| Formula | Space group | System | Functional | Remark | Result | measured |
|---|---|---|---|---|---|---|
| monoclinic PdNiGeSi(010) surface | P21/m, #11 | 3.4 Å film | SevenNet-0 (machine-learned potential) | - | specific surface energy 0.93 J m-2 | - |
| tetragonal SrCo2P2(101) surface | I4/mmm, #139 | 7.1 Å film | DFT-r2SCAN | - | E_vac − E_F 4.22 eV | - |
| Li2AgSb | Cmcm | (100) surface, 8.1 Å film | DFT-PBE | - | EA 2.99 eV | - |
| ferroelectric LiTaO3 | R3c, #161 | - | DFT (LDA) | - | volume 10.2 Å3/atom | volume 10.57 Å³/atom (293 K, diffraction) |
| hexagonal ordered Ge0.75Si0.25 | P63mc, #186 | neutral germanium monovacancy (next to 1 Ge and 3 Si), 32-atom cell | SCAN | doubtful | total magnetization of the cell 0.111 μ_B; highest spin moment of any atom 0.017 μ_B | - |
| rhombohedral Al6C3N2 | R-3m, #166 | neutral nitrogen monovacancy, 33-atom cell | DFT-PBE | - | avg. 1NN radial relaxation around the defect (+ outward, − inward) 0.064 angstrom; largest displacement magnitude among host-lattice atoms 0.220 angstrom | - |
| monoclinic TaMoS4 | C2/m, #12 | atomically thin sheet, 2 layers | DFT-PBE | - | E_vac − E_F 6.00 eV | - |
| tetragonal Hf2Au | I4/mmm, #139 | - | SevenNet-l3i5 (machine-learned potential) | - | volume 20.6 Å3/atom | volume 20.19 Å³/atom (diffraction) |
| SnS2 | - | arsenic at the sulfur position in a sheet, 1 in 24 | PBE+D3(BJ) | - | total magnetization of the cell 1 μ_B; highest spin moment of any atom 0.471 μ_B | - |
| orthorhombic WTe2 | Pmn21, #31 | atomically thin sheet, 1 layer | DFT-PBE | - | density of states N(E) averaged over approximately E_F ± 0.2 eV 0.161 states/eV per atom | - |
| trigonal TaSn4S10 | P-3m1, #164 | - | PBE+rVV10L | - | density of states N(E) averaged over approximately E_F ± 0.4 eV 0.173 states/eV per atom | - |
| tetragonal ZrV2 | I41/amd, #141 | sodium at the zirconium position, under +2.4% of biaxial strain in the (001) plane, 1 in 8 | PET-OMat-S (machine-learned potential) | - | ΔE_sub 3.06 eV | - |
| trigonal ordered MgS0.5Te0.5(11-20) surface | P3m1, #156 | 10.7 Å film | PET-MAD-S 1.6 (machine-learned potential) | - | specific surface energy 0.35 J m-2 | - |
| orthorhombic PdWO4 | Cmmm, #65 | - | rev-vdW-DF2 | - | cell parameter a 6.551 angstrom; b 7.768 angstrom; c-axis length 2.985 angstrom; calculated density 7.744 g/cm^3; mean nearest-neighbour distance 1.950 angstrom; average spacing between adjacent layers 3.884 angstrom | - |
| rhombohedral ordered Sn0.25Si0.25Ge0.5(11-20) surface | R3m, #160 | 4.2 Å film, hydrogen-capped | rev-vdW-DF2 | doubtful: it includes the strain energy of another functional's geometry | surface energy referenced to the bulk and molecular H2 0.407 J m-2 | - |
| NiAs-type MgTe(10-10) surface | - | 11.0 Å film | DFT (LDA) | - | specific surface energy 0.57 J m-2 | - |
| hcp La(0001) surface | P63/mmc, #194 | 14.9 Å film | DFT-r2SCAN | - | specific surface energy 0.80 J m-2 | - |
| cubic W4GaS8 | F-43m, #216 | - | PW91 | doubtful | density of states N(E) averaged over approximately E_F ± 0.4 eV 0.374 states/eV per atom | - |
| trigonal BaCd2Sb2(10-11) surface | P-3m1, #164 | 11.0 Å film | DFT-PBEsol | - | specific surface energy 0.33 J m-2 | - |
| GaSc3N4 | Pmm2 | Cd substituting for Ga, 1 in 4 | rSCAN | doubtful: it includes the strain energy of another functional's geometry | ΔE_sub 2.14 eV | - |
| monoclinic ordered Ga0.75Al0.25Sb | Cm, #8 | neutral antisite aluminum on the gallium sublattice (site 4 of 4), 32-atom cell | DFT-PBEsol | - | avg. 1NN radial relaxation around the defect (+ outward, − inward) 0.013 angstrom; largest displacement magnitude among host-lattice atoms 0.015 angstrom | - |
| orthorhombic Ti3CN2(010) surface | Cmmm, #65 | 19.1 Å film | DFT-PBEsol | - | specific surface energy 1.70 J m-2 | - |
| rhombohedral Hg3Al2S6 | R3, #146 | magnesium at the aluminum position (site 1 of 2), 1 in 6 | TPSS | doubtful: it includes the strain energy of another functional's geometry | ΔE_sub 0.64 eV | - |
| Co4NiPt2Cu5 | Pmm2 | - | DFT-PBE | - | mean nearest-neighbour (NN) distance of platinum for a coordination number of 12 2.617 angstrom | - |